Task: estimate the r²SCAN+U+rVV10 result for Cs$_2$NiVBr$_6$ [Fm-3m, cubic].
Answer: V/N 29.1 A^3/atom

Task: estimate the r²SCAN+rVV10 result for LaNiCuGe2 [I-4m2].
Answer: V/N 17.5 A^3/atom

Q: What does r2SCAN meta-GGA give for Sc2(HPO3)3 [P63/m]?
A: The V/N is 13.8 A^3/atom.
In the lab, Sc2(HPO3)3 (P63/m) shows a volume of 13.52 Å³/atom (293 K, diffraction).

Task: estimate the r2SCAN meta-GGA result for Heusler Co2MnGa [Fm-3m].
Answer: V/N 11.4 A^3/atom

Q: What does DFT (PBEsol) give for Li$_7$BaZn [Pmm2, orthorhombic]?
A: The V/N is 23.5 A^3/atom.

Task: estimate the r2SCAN meta-GGA result for GaGeVO$_6$ [C2, monoclinic].
Answer: V/N 17.9 A^3/atom

Task: estimate the DFT (PBEsol) result for Na2Ca(CO3)2 [P1].
Answer: V/N 12.2 A^3/atom
As measured, Na2Ca(CO3)2 (Pbca) has a volume of 12.20 Å³/atom (296 K, diffraction).

Task: estimate the r2SCAN meta-GGA result for Ca$_2$RhH$_6$ [P4/mmm, tetragonal].
Answer: V/N 10.3 A^3/atom

Q: What does HSE06 hybrid DFT give for AgGaSeS [Pmm2, orthorhombic]?
A: The V/N is 23.3 A^3/atom.

Q: What does DFT (PBEsol) give for Ba2TiO4 [C2/m]?
A: The V/N is 17.2 A^3/atom.
Experiment gives Ba2TiO4 (P21/c) a volume of 17.65 Å³/atom (diffraction).

Task: estimate the DFT (PBEsol) result for Mg$_2$AlSi$_3$ [P4/mmm, tetragonal].
Answer: V/N 16.4 A^3/atom

Task: estimate the vdW-DF-cx result for Li$_4$PdPt$_3$H$_4$ [P4mm, tetragonal].
Answer: V/N 9.6 A^3/atom

Task: estimate the r²SCAN+rVV10 result for PtZrSe$_4$ [P-3m1, trigonal].
Answer: V/N 23.5 A^3/atom

Q: What does DFT (PBEsol) give for Hf4CN3 [I4/mmm]?
A: The V/N is 11.6 A^3/atom.

Q: What does r2SCAN meta-GGA give for ScPtSn [Pnma]?
A: The V/N is 19.9 A^3/atom.
In the lab, ScPtSn (P-62c) shows a volume of 19.13 Å³/atom (diffraction).

Q: What does r2SCAN meta-GGA give for BaCo$_2$Ge$_2$O$_7$ [Cmcm, orthorhombic]?
A: The V/N is 15.2 A^3/atom.

Q: What does r2SCAN meta-GGA give for Na$_2$Be$_4$O$_5$ [Cm, monoclinic]?
A: The V/N is 9.8 A^3/atom.

Task: estimate the r²SCAN+rVV10 result for CsPb$_2$ClF$_4$ [R-3m, rhombohedral].
Answer: V/N 22.7 A^3/atom

Task: estimate the r²SCAN+rVV10 result for Ti$_4$O$_7$ (tetratitanium heptoxide) [C2/m, monoclinic].
Answer: V/N 10.8 A^3/atom
In the lab, Ti4O7 (P-1) shows a volume of 10.57 Å³/atom (diffraction).

Q: What does r2SCAN meta-GGA give for Ca3Ir(CN)3 [P63/m]?
A: The V/N is 16.1 A^3/atom.

Q: What does r2SCAN meta-GGA give for BaIrSi$_3$ [I4mm, tetragonal]?
A: The V/N is 19.4 A^3/atom.

Task: estimate the r²SCAN+rVV10 result for TiGeTe6 [C2/m].
Answer: V/N 31.1 A^3/atom

Q: What does r²SCAN+rVV10 give for LaGa2Al2 [I4/mmm]?
A: The V/N is 20.1 A^3/atom.

Q: What does r²SCAN+rVV10 give for defect chalcopyrite zinc thiogallate?
A: The V/N is 20.6 A^3/atom.

Q: What does r2SCAN meta-GGA give for InTaS2 [P-6m2]?
A: The V/N is 20.5 A^3/atom.

Q: What does r2SCAN meta-GGA give for Cs2TlAgF6 [Fm-3m]?
A: The V/N is 19.2 A^3/atom.

Q: What does HSE06 hybrid DFT give for KBaInSb2 [Ima2]?
A: The V/N is 39.0 A^3/atom.

Q: What does r2SCAN meta-GGA give for InNbS2 [P63/mmc]?
A: The V/N is 21.0 A^3/atom.

Task: estimate the HSE06 hybrid DFT result for Th$_2$N$_2$Te [I4/mmm, tetragonal].
Answer: V/N 21.9 A^3/atom
Experiment gives it a volume of 21.81 Å³/atom (diffraction).

Q: What does r2SCAN meta-GGA give for I-copper tungsten selenide?
A: The V/N is 24.8 A^3/atom.

Task: estimate the r²SCAN+rVV10 result for HoCuS$_2$ [P3m1, trigonal].
Answer: V/N 19.7 A^3/atom
As measured, HoCuS2 (Pnma) has a volume of 20.76 Å³/atom (diffraction).

Task: estimate the r²SCAN+rVV10 result for Cs$_2$S$_2$O$_5$ [P2$_1$/m, monoclinic].
Answer: V/N 19.6 A^3/atom